First-principles data

compound	symmetry	expt.	functional	volume per atom [Å3/atom]
caesium tetrachlorozincate (Cs2ZnCl4)	Pnma	-	r2SCAN+rVV10	32.0
sodium hafnium sulfide (NaHfS2)	R-3m	-	r2SCAN+rVV10	19.1
TiSb2O6	R3	-	r2SCAN+rVV10	12.8
Mg6Ta2CdC	P-3m1	-	DFT (PBEsol)	19.1
PtGeSe	Pca21	volume = 18.24 Å³/atom (diffraction)	DFT (r2SCAN)	18.6
bismuth nickel titanium oxide (Bi2NiTiO6)	R3	-	r2SCAN+U	12.5
barium molybdenum oxide (Ba2MoO5)	P4mm	-	DFT (r2SCAN)	17.8
Rb2SiSb2	Ibam	-	r2SCAN+rVV10	38.4
zinc diarsenide (ZnAs2)	Pna21	ZnAs2 (P21/c): volume = 23.29 Å³/atom (diffraction)	r2SCAN+D4	23.0
strontium platinum bromide (Sr2PtBr2)	R-3m	-	rev-vdW-DF2	33.1
NaBi3O4Br2	Amm2	-	DFT (r2SCAN)	19.7
caesium calcium iodide (CsCaI3)	Pm-3m	-	DFT (r2SCAN)	47.1
ThCoAsH2	P63/mmc	-	DFT (r2SCAN)	12.3
Li3RhAl2	Amm2	-	DFT (r2SCAN)	14.1
Tl5Se2I	I4/mcm	-	DFT (PBE)	34.7
rubidium potassium tungsten oxide (RbKWO4)	Cmcm	-	DFT (r2SCAN)	20.5
lutetium mercury nitride (Lu5Hg2N5)	I4/mmm	-	r2SCAN+rVV10	15.9
2H-barium nickel trioxide	P63/mmc	volume = 13.20 Å³/atom (diffraction)	r2SCAN+rVV10	13.0
potassium sulfide (K13S2)	R-3	-	DFT (r2SCAN)	61.3
CsSb4F13	C2	CsSb4F13 (I4/m): volume = 17.51 Å³/atom (diffraction)	DFT (r2SCAN)	17.5
cesium copper bromide (CsCuBr4)	I4/mcm	-	r2SCAN+rVV10	36.6
LiSiBO4	I-4	volume = 9.29 Å³/atom (diffraction)	DFT (r2SCAN)	9.4
Sc2PH2	P-3m1	-	DFT (r2SCAN)	13.1
TiGeTe4	Cmc21	-	r2SCAN+rVV10	28.3